DFT results

crystal & symmetry & case & experimental value & method & remark & result \\
\hline
La$_{3}$NbO$_{7}$ & Cmmm & - & La3NbO7 (Pnma): Poisson's ratio 0.267 (polycrystal, 97.3% dense, ultrasonic pulse-echo) & SevenNet-0 (machine-learned potential) & - & shear modulus (Hill average) 62.26 GPa; Young's modulus (Hill average) 161.7 GPa; Poisson's ratio (Hill average) 0.298; longitudinal speed of sound in a polycrystal 6.017 km/s; transverse speed of sound in a polycrystal 3.225 km/s; elastic Debye temperature 428.4 K \\
WZrSi$_{2}$ & Pmc2$_{1}$ & - & - & SevenNet-0 (machine-learned potential) & - & shear modulus (Hill average) 48.05 GPa; Young's modulus (Hill average) 132.5 GPa; Poisson's ratio (Hill average) 0.379; longitudinal speed of sound in a polycrystal 5.373 km/s; transverse speed of sound in a polycrystal 2.370 km/s; elastic Debye temperature 315.6 K \\
Hg$_{3}$S$_{2}$Se & P3m1 & - & - & Stillinger-Weber (force field) & - & shear modulus (Hill average) 22.19 GPa; Young's modulus (Hill average) 59.51 GPa; elastic constant C11 95.05 GPa; elastic constant C12 48.00 GPa; elastic constant C13 44.27 GPa; elastic constant C33 97.94 GPa \\
ordered Ga$_{0.5}$Al$_{0.5}$As & P3m1 & - & - & PBE & - & shear modulus (Hill average) 39.26 GPa; Young's modulus (Hill average) 97.85 GPa; elastic constant C11 122.3 GPa; elastic constant C12 41.47 GPa; elastic constant C13 27.61 GPa \\
HfNbC$_{2}$ & Fd$\bar{3}$m & - & - & MACE-MPA-0 (machine-learned potential) & - & shear modulus (Hill average) 193.3 GPa; Young's modulus (Hill average) 478.9 GPa; highest zone-centre vibration of the computed cell 675.5 cm⁻¹; energy relative to the R-3m order 1.758 meV/atom \\
WP & I41md & - & - & PET-OMAD-S (machine-learned potential) & doubtful: differences from other cells or methods may come from unequal k-meshes, smearings or other settings & shear modulus (Hill average) 97.81 GPa; Young's modulus (Hill average) 259.2 GPa; elastic constant C11 367.3 GPa; elastic constant C12 222.8 GPa; elastic constant C13 187.6 GPa; elastic constant C33 310.9 GPa \\
InGa$_{2}$Sb$_{3}$ & P3m1 & - & - & PET-OMat-S (machine-learned potential) & - & shear modulus (Hill average) 22.46 GPa; Young's modulus (Hill average) 56.73 GPa; elastic constant C11 71.02 GPa; elastic constant C12 28.61 GPa; elastic constant C13 18.06 GPa; elastic constant C33 87.55 GPa \\
Mg2Cd4BeSe7 & R3m & - & - & PET-MAD-S 1.6 (machine-learned potential) & - & shear modulus (Hill average) 17.36 GPa; Young's modulus (Hill average) 46.72 GPa; elastic constant C11 72.65 GPa; elastic constant C12 38.98 GPa; elastic constant C13 33.92 GPa; elastic constant C33 96.11 GPa \\
TaCr4CN4 & P3m1 & - & - & MACE-MPA-0 (machine-learned potential) & - & shear modulus (Hill average) 119.8 GPa; Young's modulus (Hill average) 311.7 GPa; elastic constant C11 398.5 GPa; elastic constant C12 152.2 GPa; elastic constant C13 177.3 GPa; elastic constant C33 572.4 GPa \\
zinc-blende GaSb & F-43m & - & shear modulus 34.2 GPa (isotropic average of measured elastic constants), Young's modulus 76 GPa (sphalerite), C11 88.4 GPa (cubic, single crystal), C12 40.23 GPa (single crystal, 300 K), C44 43.3 GPa (cubic, 298 K), Poisson's ratio 0.3 (sphalerite) & PET-MAD-S 1.6 (machine-learned potential) & - & shear modulus (Hill average) 28.52 GPa; Young's modulus (Hill average) 71.57 GPa; elastic constant C11 74.34 GPa; elastic constant C12 35.76 GPa; elastic constant C44 37.07 GPa; Poisson's ratio (Hill average) 0.255 \\
L12 AuAg3 & Pm-3m & on the lattice of MgAg3 & - & CHGNet 0.3.0 (machine-learned potential) & - & shear modulus (Hill average) 16.84 GPa; Young's modulus (Hill average) 47.16 GPa; elastic constant C11 93.75 GPa; elastic constant C12 71.41 GPa; elastic constant C44 22.18 GPa; Poisson's ratio (Hill average) 0.400 \\
In3PAsSb & Imm2 & - & - & LDA & doubtful & shear modulus (Hill average) 24.95 GPa; Young's modulus (Hill average) 65.42 GPa; Poisson's ratio (Hill average) 0.311; Vickers hardness (empirical estimate) 3.767 GPa; longitudinal speed of sound in a polycrystal 4.046 km/s; transverse speed of sound in a polycrystal 2.119 km/s \\